Calculated properties

ScAgO2 in P3m1 by HSE => computed smallest valence-to-conduction band gap at the same k-point 3.363 eV
rhombohedral BaSrSbCl in R3m, rhombohedral by rev-vdW-DF2 => lowest optical phonon frequency at Γ (imaginary shown as negative) 78.19 cm-1
monoclinic Ni-Pt compound NiPt in P2/m, monoclinic, uniaxial ε_[001] = +3%, ε<sub>⊥</sub> = 0 by HISS => computed energy band gap 0.0 eV; vs experimental value: unstrained Pt0.5Ni0.5 (alloy, disordered fcc, Fm-3m): band gap 0 eV (a metal, no gap)
rhombohedral BaPbPCl in R3m, rhombohedral by r²SCAN => ρ 5.205 g/cm^3, mean nearest-neighbor separation 2.986 Å, cell length a 4.379 Å, unit-cell edge length c 23.69 Å, Pb-site bond length averaged over the 6 nearest neighbours 3.325 Å
tetragonal Cu-Al compound CuAl<sub>8</sub> in I4/mmm, tetragonal, (001) biaxial strain, ε = +2% by DFT-LDA => computed energy band gap 0.0 eV
orthorhombic lanthanum manganese palladium nitride La<sub>4</sub>MnPdN<sub>4</sub> in Cmmm, orthorhombic by GGA-PBEsol (remark: doubtful: two programs disagree under PBEsol) => maximum local spin moment 2.748 Bohr magnetons
tetragonal Ir-Co-Al compound Ir<sub>5</sub>CoAl<sub>4</sub> in P4/mmm, tetragonal, (001) biaxial strain, ε = +0.5% by MACE-MPA-0 (machine-learned potential) => energy difference ΔE with respect to the unstrained lattice 0.565 meV atom⁻¹, mean in-plane normal stress in the tension-positive convention 1.296 GPa
tetragonal Mn-Pd compound MnPd<sub>8</sub> in I4/mmm, tetragonal by PET-OMat-S (machine-learned potential) => formation energy per atom -0.1 eV per atom
silver monofluoride (AgF), freestanding sheet, biaxially strained in plane by -2% by DFT-LDA => computed energy band gap 0.0 eV
rhombohedral CsZnCdBO<sub>3</sub>Cl<sub>2</sub> in R3, rhombohedral, P = 0.5 GPa by PET-OMat-S+D3(BJ) (machine-learned potential) => volume 24 Å³/atom
tetragonal ordered Mg<sub>0.4</sub>Hg<sub>0.6</sub>S in I-4m2, tetragonal by r²SCAN => cell length a 4.138 Å, unit-cell edge length c 28.77 Å, ρ 5.466 g/cm^3, mean nearest-neighbor separation 2.497 Å
ilmenite-type zinc metagermanate in R-3, rhombohedral, +1.5% [0001]/[1-100] shear strain by AK13 (remark: doubtful) => hole conductivity effective mass (directional harmonic mean) 2.334 m₀
trigonal Ti-Ru-Ni-Al compound Ti<sub>3</sub>Ru<sub>4</sub>Ni<sub>2</sub>Al<sub>3</sub> in P-3m1, trigonal, ordered P-3m1 structure with 33% unlike-atom pairs by PET-OMat-S (machine-learned potential) => formation energy per atom -0.7 eV per atom
orthorhombic Co-Au-Ni compound Co<sub>2</sub>Au<sub>6</sub>Ni in Fmmm, orthorhombic by PET-OMat-S (machine-learned potential) => incompressibility 138 GPa
CsNaCd2P2 in P4mm by HSE => computed energy band gap 0.8 eV
beta-manganese monoboride, +1.5% axial strain in the [010] direction by r²SCAN => electronic DOS in a window of about ±0.2 eV centered on the Fermi energy 0.207 states/eV per atom, spin polarisation of the electronic states near the Fermi level -1.81 %, maximum local spin moment 2.165 Bohr magnetons
β-germanium monotelluride by HSE => median optical transition energy 1.597 eV
Hf2TeSe6 in P-31m by r²SCAN+D3(BJ) => hole conductivity effective mass (directional harmonic mean) 0.533 m₀
orthorhombic IrC<sub>4</sub>N<sub>2</sub>H<sub>4</sub>Br<sub>2</sub> in Cmmm, orthorhombic by DFT-LDA => volume 12 Å³/atom
trigonal CaZrSeO<sub>6</sub> in P312, trigonal, (11-20)-plane biaxial strain: +1.6%, cell clamped out of plane by GGA-PBEsol => average electron effective mass 0.55 m₀
calcium metagermanate wollastonite in P-1, triclinic, (001) biaxial strain, ε = +1.6% by PET-OMAD-S (machine-learned potential) => energy difference ΔE with respect to the unstrained lattice 3.612 meV atom⁻¹, mean in-plane normal stress in the tension-positive convention 2.465 GPa
monoclinic C<sub>16</sub>H<sub>10</sub>CdN<sub>4</sub>S<sub>4</sub> in C2, monoclinic by rVV10 => ρ 1.955 g/cm^3, mean nearest-neighbor separation 1.274 Å, cell length a 23.54 Å, b 4.624 Å, unit-cell edge length c 8.236 Å, ∠(a, c) of the conventional cell 109.0 degrees
UReB3 in P63/mmc, +1.6% uniaxial strain along [11-20] by r²SCAN+SOC => volume 11 Å³/atom; vs experimental value: unstrained UReB3 (P63/mmc): volume 11.40 Å³/atom (diffraction)
monoclinic Hf-Ti-Rh-In compound Hf<sub>5</sub>TiRh<sub>8</sub>In<sub>2</sub> in P2/m, monoclinic, (100) biaxial strain, ε = +1.2% by HISS => electronic DOS in a window of about ±0.4 eV centered on the Fermi energy 0.433 states/eV per atom
tetragonal Fe-Ir-Ni compound FeIr<sub>4</sub>Ni<sub>4</sub> in I4/mmm, tetragonal, lattice parameters set to FeCo<sub>4</sub>Ni<sub>4</sub> values by GGA-PBEsol => mean nearest-neighbor separation 2.427 Å, Ir-site bond length averaged over the 12 nearest neighbours 2.459 Å
orthorhombic Zr-Nb compound ZrNb in Pmm2, orthorhombic by HSE => electronic DOS in a window of about ±0.2 eV centered on the Fermi energy 1.227 states/eV per atom
Na2SiMoN4 in I-4, +4.5% biaxial strain in the (001) plane by r²SCAN => volume 14 Å³/atom
tetragonal Ag-Cd-Ga compound Ag<sub>6</sub>CdGa in P4/mmm, tetragonal by PET-MAD-S 1.6 (machine-learned potential) => formation energy per atom 0.0 eV per atom
orthorhombic iridium(IV) fluoride (IrF<sub>4</sub>) in Fdd2, orthorhombic by HSE12s => magnetization M 0.2 μB/atom
triclinic C<sub>12</sub>H<sub>24</sub>N<sub>2</sub>S<sub>2</sub> in P-1, triclinic by r²SCAN+D3(BJ) => average electron effective mass 3.42 m₀
rhombohedral magnesium aluminum oxide MgAl<sub>10</sub>O<sub>16</sub> in R3m, rhombohedral, -1.6% axial strain in the [1-100] direction by GGA-PBEsol => volume 9 Å³/atom
trigonal Fe-Pd compound Fe<sub>2</sub>Pd in P-3m1, trigonal, lattice parameters set to Fe<sub>2</sub>Ni values by GGA-PBEsol => magnetization M 1.9 μB/atom